trigonal InGaSb2 (P3m1)
functional: PET-OMAD-S (machine-learned potential)
average volume per atom: 31.5 A^3/atom

tetragonal Zr2Si (I4/mcm)
functional: PET-MAD-S 1.6 (machine-learned potential)
average volume per atom: 19.6 A^3/atom
experimental value: volume = 19.39 Å³/atom (diffraction)